Simulation summary

compound & space group & functional & calculated energy gap [eV] & experiment \\
\hline
orthorhombic InScSe3 & Cmc21 & HSE06 hybrid DFT & 1.27 & - \\
orthorhombic Bi2TeO6 & Cmce & HSE06 hybrid DFT & 2.84 & - \\
orthorhombic Cs2C2O4 & Pbam & HSE06 hybrid DFT & 4.86 & - \\
hexagonal Zn3N2 & P63mc & HSE06 hybrid DFT & 0.58 & Zn3N2 (Ia-3): optical gap 1.28 eV (film, optical transmission) \\
monoclinic SiSe2 & P2/c & HSE06 hybrid DFT & 2.77 & SiSe2 (phase not stated): band gap 2.4 eV \\
Ba6RuPo2 & Fm-3m & HSE06 hybrid DFT & 0.00 & - \\
OsSbS & Pbca & r²SCAN+rVV10 & 0.97 & OsSbS (P21/c): band gap 1.2 eV (thermal gap, from data above 700 K, resistivity vs temperature) \\
monoclinic WAs2O7 & C2 & r²SCANh & 3.33 & - \\
monoclinic Sn2Ca5As6 & C2/m & r2SCAN meta-GGA & 1.01 & - \\
rhombohedral MnCu6Sb6SiF42 & R-3 & HSE06 hybrid DFT & 0.80 & - \\
Cu3TaTe4 & P3m1 & HSE06 hybrid DFT & 0.00 & - \\
triclinic LiSiSe2 & P-1 & r²SCANh & 2.81 & - \\
tetragonal ZnRb2GeSe4 & I-42m & HSEsol & 2.67 & - \\
monoclinic Zr2N2Po & P21/m & r²SCAN+rVV10 & 0.76 & - \\
hexagonal B3C3N2 & P-6m2 & HSE06 hybrid DFT & 1.62 & - \\
monoclinic Sn2Ge2ClF7 & C2 & r²SCAN+rVV10 & 4.01 & - \\
orthorhombic Mo3VCuS8 & Pnnm & r2SCAN meta-GGA & 0.59 & - \\
Ni4Cd2Ga3 & I4/mmm & r2SCAN meta-GGA & 0.00 & - \\
rhombohedral AgSbO3 & R-3c & HSE06 hybrid DFT & 1.14 & AgSbO3 (phase not stated): band gap 2.58 eV \\
tetragonal Al2ZnSiP4 & I-42m & HSE06 hybrid DFT & 2.15 & - \\
trigonal Mo6HfS14Cl12 & P-3m1 & r²SCAN+D4 & 2.12 & - \\
monoclinic In2Cu2Tl3Li2NaS10 & C2 & HSE06 hybrid DFT & 1.13 & - \\
monoclinic Cu2S & P21 & HSE06 hybrid DFT & 1.21 & Cu2S (chalcocite, orthorhombic): band gap 1.2 eV (direct) \\
orthorhombic MgRb2SiTe2Se2 & P21212 & HSE06 hybrid DFT & 2.72 & - \\
KMgHfF7 & Cmcm & r²SCAN+rVV10 & 7.59 & - \\
Ga2AlS4 & P-3m1 & HSE06 hybrid DFT & 2.44 & - \\
orthorhombic PdSr2O3 & Immm & an optimally tuned hybrid with spin-orbit coupling & 2.37 & - \\
kesterite ZnCu2GeS4 & - & r²SCANh & 1.82 & band gap 2.25 eV (single crystal, spectroscopic ellipsometry at room temperature) \\
rhombohedral ZrCaO3 & R-3 & HSE06 hybrid DFT & 6.53 & - \\
cubic Ac2C3 & I-43d & r2SCAN meta-GGA & 0.00 & - \\
tetragonal Al3CsSb2Te2 & P42/mmc & HSE06 hybrid DFT & 1.74 & - \\
Cd2PCl & I-42d & HSE06 hybrid DFT & 1.95 & - \\